Simulation summary

When lillianite (Pb3Bi2S6) is calculated with r²SCAN+rVV10, the isotropic shear modulus is 21.9 GPa, the E (polycrystalline average) is 58.1 GPa, the ν_iso is 0.324, the elastic constant C11 is 98.1 GPa, the elastic constant C12 is 41.8 GPa and the elastic constant C13 is 31.9 GPa. When zircon-type LuPO4 is calculated with DFT (PBEsol), the isotropic shear modulus is 72.1 GPa, the E (polycrystalline average) is 188 GPa, the ν_iso is 0.301, the elastic constant C11 is 291 GPa, the elastic constant C12 is 33.4 GPa and the elastic constant C13 is 105 GPa. When LuPO4 (I41/amd) is measured, the shear modulus is 73.3 GPa (Hill average of elastic constants measured by Brillouin scattering), the Young's modulus is 192.1 GPa (Hill average of elastic constants measured by Brillouin scattering), the Poisson's ratio is 0.31 (Hill average of elastic constants measured by Brillouin scattering), the C11 is 320 GPa (Brillouin scattering), the C12 is 36 GPa (Brillouin scattering) and the C13 is 115 GPa (Brillouin scattering). We ran vdW-DF-cx on YBCO (Ba2YCu3O7) and found that its isotropic shear modulus is 62.8 GPa, its E (polycrystalline average) is 162 GPa, its ν_iso is 0.291, its elastic constant C11 is 234 GPa, its elastic constant C12 is 127 GPa and its elastic constant C13 is 73.1 GPa. When Ba2YCu3O7 (Pmmm) is measured, the shear modulus is 63.09 GPa (powder, 0 K, ultrasonic pulse-echo), the Young's modulus is 182 GPa (orthorhombic, 300 K, self-flux grown, AFM force spectroscopy) and the Poisson's ratio is 0.26. We ran RPBE on zinc-blende InSb in F-43m and found that its isotropic shear modulus is 18.8 GPa, its E (polycrystalline average) is 47.3 GPa, its ν_iso is 0.257, its elastic constant C11 is 49.5 GPa, its elastic constant C12 is 23.9 GPa and its elastic constant C13 is 23.9 GPa. As measured, InSb (F-43m) has a shear modulus of 23 GPa (isotropic average), a Young's modulus of 61.9 GPa (zincblende, isotropic polycrystal average), a Poisson's ratio of 0.27 (sphalerite), a C11 of 67.2 GPa (ZnS type, single crystal, adiabatic) and a C12 of 35.31 GPa (zinc blende, 300 K). We ran PBE+U on Y3Fe5O12 in Ia-3d and found that its isotropic shear modulus is 68.2 GPa, its E (polycrystalline average) is 177 GPa, its ν_iso is 0.298, its elastic constant C11 is 237 GPa, its elastic constant C12 is 101 GPa and its elastic constant C13 is 101 GPa. As measured, it has a shear modulus of 77.4 GPa (garnet, 298 K, Hill average of single-crystal stiffnesses), a Young's modulus of 200 GPa (microwave ferrite substrate), a Poisson's ratio of 0.294 (garnet, cubic, 293 K, Hill average of single-crystal constants, ultrasonic pulse), a C11 of 268 GPa (298 K, ultrasonic velocities) and a C12 of 110.6 GPa (garnet, 298 K). When monoclinic Cu2GeS3 in Cc is calculated with B3LYP, the isotropic shear modulus is 33.8 GPa, the E (polycrystalline average) is 85.8 GPa, the ν_iso is 0.268, the elastic constant C11 is 115 GPa, the elastic constant C12 is 36.9 GPa and the elastic constant C13 is 29.9 GPa. We ran AM05 on calcite-type FeCO3 and found that its isotropic shear modulus is 43.7 GPa, its E (polycrystalline average) is 117 GPa, its ν_iso is 0.334, its elastic constant C11 is 219 GPa, its elastic constant C12 is 112 GPa and its elastic constant C13 is 80.1 GPa. In experiments on it, the shear modulus is 51 GPa (siderite, isotropic polycrystalline average), the Poisson's ratio is 0.32 (siderite, isotropic polycrystal average), the C11 is 229 GPa (by Brillouin spectroscopy), the C12 is 112 GPa (by Brillouin spectroscopy) and the C13 is 75 GPa (by Brillouin spectroscopy). In experiments on FeCO3 (siderite, R-3c), the Young's modulus is 125 GPa (film, 298 K, average, polycrystalline corrosion scale grown on carbon steel, Vickers micro-indentation). We ran DFT (PBE) on eitelite Na2Mg(CO3)2 and found that its isotropic shear modulus is 33.7 GPa, its E (polycrystalline average) is 85.5 GPa, its ν_iso is 0.269, its elastic constant C11 is 161 GPa, its elastic constant C12 is 42.8 GPa and its elastic constant C13 is 22.5 GPa. We ran r²SCAN+D3 on sillenite-type Bi12TiO20 and found that its isotropic shear modulus is 35.1 GPa, its E (polycrystalline average) is 89.3 GPa, its ν_iso is 0.273, its elastic constant C11 is 136 GPa, its elastic constant C12 is 30.5 GPa and its elastic constant C13 is 30.5 GPa. In the lab, it shows a C11 of 112 GPa (295 K, piezoelectric resonance) and a C12 of 28 GPa (295 K). We ran optB86b-vdW on Be4B in #129 and found that its isotropic shear modulus is 149 GPa, its E (polycrystalline average) is 329 GPa, its ν_iso is 0.103, its elastic constant C11 is 370 GPa, its elastic constant C12 is -13.3 GPa and its elastic constant C13 is 56.9 GPa. Measurements on it find a shear modulus of 135 GPa (ceramic, contains BeO and BeB2 impurities and some porosity) and a Poisson's ratio of 0.094 (ceramic, 1.5% voids). When LiI in #225 is calculated with BLYP, the isotropic shear modulus is 8.27 GPa, the E (polycrystalline average) is 21.3 GPa, the ν_iso is 0.288, the elastic constant C11 is 22.1 GPa, the elastic constant C12 is 14.1 GPa and the elastic constant C13 is 14.1 GPa. Measurements on LiI (Fm-3m) find a shear modulus of 10.89 GPa (NaCl structure, polycrystal, 298 K, Voigt-Reuss-Hill average of single-crystal constants, from single-crystal elastic constants), a Young's modulus of 27.45 GPa (NaCl structure, polycrystal, 298 K, Voigt-Reuss-Hill average of single-crystal constants, from single-crystal elastic constants), a Poisson's ratio of 0.261 (rock salt, single crystal, 295 K, Hill average of single-crystal constants, ultrasonic pulse), a C11 of 28.5 GPa (NaCl type, 298 K, adiabatic) and a C12 of 14.3 GPa (an adiabatic constant, at room temperature). When Be4Si2O7(OH)2 in #36 is calculated with B3LYP, the isotropic shear modulus is 79.3 GPa, the E (polycrystalline average) is 182 GPa, the ν_iso is 0.146, the elastic constant C11 is 249 GPa, the elastic constant C12 is 24.6 GPa and the elastic constant C13 is 32.0 GPa.